## tetragonal Sn3ZnO4 (P4mm, tetragonal)
rVV10 results
volume: 18 Å³ per atom

## KAsO2 (R-3m)
rev-vdW-DF2 results
volume: 14 Å³ per atom
experiment: KAsO2 (Pbcm): volume 18.03 Å³/atom (diffraction)

## monoclinic Sn2GeSiO8 (Pm, monoclinic), +1.5% equibiaxial strain in (001), other strain components zero
revTPSS results
computed smallest direct gap: 1.336 eV

## tetragonal In4P2AsSb (P-4m2, tetragonal), ε_biax = -0.75% in the (001) plane
PBE+D3(BJ) results
energy relative to the unstrained cell: 0.732 meV/atom
mean in-plane stress, positive in tension: -0.557 GPa